Relaxed structures from a DFT study of AlP (F-43m) with C on 3.12% of the Al sites (7.6×10²⁰ cm⁻³); periodic array of neutral dopants, at the undoped r2SCAN lattice

They can include metastable forms, forms that only their symmetry keeps from distorting, and reference structures, such as a clean host or a free molecule. Many lattices were held, and may come from another functional.

A doped cell (31 Al, 1 C and 32 P atoms, net moment 0.9 μB), relaxed in r2SCAN on the undoped crystal's lattice:
64
Lattice="10.9567 0 0 0 10.9567 0 0 0 10.9567" pbc="T T T"
Al 8.282 2.671 0.018
Al 5.478 5.476 0.003
Al 10.955 5.476 0.003
Al 2.672 8.281 0.018
C 0 10.954 0.002
Al 5.477 10.954 0.003
P 1.179 1.179 1.184
P 9.774 9.774 1.183
P 6.845 1.367 1.372
P 4.074 4.073 1.357
P 9.587 4.107 1.372
P 1.367 6.844 1.372
P 6.881 6.881 1.357
P 4.108 9.586 1.371
Al 8.283 0.014 2.676
Al 5.467 2.735 2.74
Al 10.94 2.671 2.676
Al 2.736 5.466 2.74
Al 8.218 5.487 2.74
Al 5.487 8.218 2.739
Al 0.014 8.282 2.676
Al 2.671 10.94 2.676
P 4.073 1.353 4.077
P 9.587 1.367 4.113
P 1.353 4.073 4.077
P 6.848 4.106 4.111
P 4.106 6.847 4.111
P 9.601 6.88 4.077
P 1.367 9.586 4.113
P 6.881 9.6 4.077
Al 2.735 2.735 5.471
Al 8.218 2.735 5.492
Al 5.476 5.476 5.481
Al 10.955 5.477 5.48
Al 2.735 8.218 5.492
Al 8.218 8.218 5.47
Al 5.477 10.955 5.48
Al 10.955 10.954 5.482
P 1.367 1.366 6.85
P 6.88 1.353 6.885
P 4.105 4.105 6.852
P 9.601 4.074 6.884
P 6.847 6.847 6.852
P 1.353 6.88 6.885
P 4.074 9.601 6.884
P 9.586 9.586 6.85
Al 5.487 2.735 8.223
Al 2.735 5.487 8.223
Al 8.218 5.466 8.222
Al 5.466 8.218 8.222
Al 2.672 0.013 8.286
Al 0.013 2.671 8.286
Al 10.94 8.282 8.287
Al 8.282 10.94 8.287
P 4.108 1.366 9.591
P 1.367 4.107 9.591
P 6.88 4.073 9.604
P 9.586 6.844 9.59
P 4.074 6.879 9.605
P 6.845 9.586 9.59
P 9.774 1.179 9.778
P 1.18 9.773 9.779
Al 2.672 2.671 10.944
Al 8.283 8.282 10.943
